According to r²SCAN, tetragonal Hf₅ON₄ (space group I4/m) has a volume of 12 Å³ per atom.
In experiments on CdO (Fm-3m), the volume is 12.95 Å³/atom (diffraction). At the r2SCAN+rVV10 level, cubic CdO (cadmium oxide) (space group Fm3̄m) shows a volume of 13 Å³ per atom.
According to r²SCAN, hexagonal Mn₃LuB₂(112̄1) (space group P6/mmm) has a work function of 3.9 eV.
According to r²SCAN, VNiPt2 (space group I4/mmm) has a magnetic moment of 0.0 μB per atom.
According to strained cells' stresses (r2SCAN), tetragonal WOBr₄ (tungsten oxytetrabromide) (space group I4) (temperature: 600, bands: hse06, carriers: holes, doping: 19) has a longitudinal modulus, as AMSET was given it of 19 GPa.
According to rev-vdW-DF2, rhombohedral Ge₂AsTe₂ (space group R3m) has a formation energy of -0.1 eV per atom.
According to r²SCAN, orthorhombic Ti₂Cs₃O₂Br₇ (space group Cmcm) has a volume of 34 Å³ per atom.
At the Boltzmann equation in r2SCAN level, tetragonal Cs₈Ta₆O₁₉ (cesium hexatantalate) (space group I4/m) (temperature: 300) shows a mean lattice thermal conductivity in r2SCAN at 300 K of 0.51 W/(m K), a lattice thermal conductivity in its worst direction at 300 K by the Boltzmann equation in r2SCAN of 0.50 W/(m K), a ratio of the best direction's lattice thermal conductivity to the worst's at 300 K by the Boltzmann equation in r2SCAN of 1.08, a mean width of the phonons, as a share of their frequency, at 300 K by the Boltzmann equation in r2SCAN of 3.20 % and a share of the lattice thermal conductivity that is tunnelling between modes at 300 K by the Boltzmann equation in r2SCAN of 31.00 %.
At the r2SCAN, from the Fermi surface level, cubic CuPd₂Ti₃O (space group Fd3̄m) shows a mean plasma frequency of 2.33 eV.
At the r²SCAN level, rhombohedral Re₂W₄C₅ (space group R3m) shows a bulk modulus of 404 GPa.
At the r²SCAN level, orthorhombic PtCoNaO₄(010) (space group Pmmn) (no spin) (remark: may be polar) shows a surface energy of 1.2 J/m².
At the Meep, on r2SCAN level, Co2Fe4TeSe5 (space group Pm) (gap: own, wavelength: 193, period: 100, width: 30, height: 150) shows a wire-grid extinction ratio at 193 nm of 32.7 dB and a wire-grid transmittance at 193 nm of 28 %.